When CaZnCo2Al8 [Cmmm] is calculated with MACE-MPA-0 (machine-learned potential), the shear modulus (Hill average) is 40.78 GPa and the Young's modulus (Hill average) is 104.3 GPa. We ran PBE+D3(BJ) on Mo2WTaSe8 [Pmm2] (under biaxial strain of -2.4% in the (010) plane) and found that its longest distance from W to its first shell of neighbours is 2.527 Å and its strain normal to the (010) plane is 1.009 %. We ran DFT (PBEsol) on RuMo2N3 [P-6m2] and found that its volume is 10 Å³ per atom. When SnSiO4 [Cmmm] (uniaxial strain ε = +0.8% along [100]) is calculated with DFT (PBEsol), the energy relative to the unstrained cell is 0.706 meV/atom and the uniaxial stress, positive in tension is 3.197 GPa. We ran DFT (PBEsol) on Ni8GeSi3 [Imm2] and found that its longest distance from Ni to its first shell of neighbours is 2.620 Å. When Al5Ta [P6_322] is calculated with DFT (PBEsol) (remark: doubtful), the density of states within about 0.4 eV of the Fermi level is 0.460 states/eV per atom. Measurements on Nb2O5 (C2/c) find a volume of 11.91 Å³/atom (diffraction). We ran DFT (PBEsol) on Nb2O5 [Pmmn] and found that its volume is 14 Å³ per atom. When RuTiPb2O6 [I4/m] is calculated with SevenNet-0 (machine-learned potential), the lowest optical phonon at the zone centre (negative if imaginary) is -64.25 cm⁻¹. When a 2D slab of calcium chloride (CaCl2) (in-plane εxx = εyy = +1.2%) is calculated with hybrid DFT (HSE06), the ionization potential is 9.1 eV. We ran DFT (PBEsol) on TiZr2HfN4 [Pmm2] (uniaxial strain ε = +1% along [100]) and found that its density of states within about 0.2 eV of the Fermi level is 0.287 states/eV per atom. We ran DFT (PBEsol) on PbSiGe6 [Amm2] (-1.6% uniaxial strain along [010]) (remark: doubtful: the k-mesh, or the interpolation on it, may be too coarse) and found that its density of states within about 0.2 eV of the Fermi level is 0.065 states/eV per atom. We ran DFT (PBEsol) on cubic strontium titanate [Pm-3m] (remark: doubtful) and found that its lowest optical phonon at the zone centre (negative if imaginary) is -70.00 cm⁻¹. In experiments on SiO2 (P41212), the formation enthalpy is -909.5 kJ/mol (α-cristobalite, 298 K). When α-cristobalite silica is calculated with vdW-DF, the formation energy is -2.7 eV per atom. When Tl2BrI [P4/mmm] is calculated with DFT (PBE), the theoretical band gap is 1.9 eV. When rock-salt niobium carbide [Fm-3m] is calculated with DFT (PBEsol), the density of states within about 0.2 eV of the Fermi level is 0.361 states/eV per atom and the mean Fermi velocity is 8.169 10⁵ m/s. We ran GFN1-xTB (tight binding) on InGa5P6 [Cm] and found that its lowest optical phonon at the zone centre (negative if imaginary) is 52.53 cm⁻¹. When Ga3PAsSb [Cm] is calculated with hybrid DFT (HSE06), the theoretical band gap is 1.3 eV. We ran DFT (r2SCAN) on Zr3HfSe8 [I-42m] and found that its volume is 24 Å³ per atom. We ran PET-OMat-S (machine-learned potential) on CuAu-I AlGaAs2 (uniaxial strain ε = +1% along [001]) (remark: without LO-TO splitting) and found that its highest zone-center phonon frequency is 358 cm⁻¹. We ran PBE+D3 on CdHgSe2 [P3m1] and found that its lowest optical phonon at the zone centre (negative if imaginary) is 20.75 cm⁻¹. When In3AsSb2 [Imm2] (uniaxial strain ε = +1.5% along [100]) is calculated with DFT (PBEsol), the energy relative to the unstrained cell is 1.145 meV/atom and the uniaxial stress, positive in tension is 0.777 GPa. We ran DFT (LDA) on magnesium phosphide (Mg3P2) [P-3m1] and found that its mean electron effective mass is 0.33 electron masses. We ran optB88-vdW on NbTa2CN2 [P3m1] (remark: doubtful: it includes the strain energy of another functional's geometry) and found that its formation energy is -1.2 eV per atom. We ran SevenNet-0 (machine-learned potential) on Al3Y3In2N8 [Cm] and found that its bulk modulus is 122 GPa.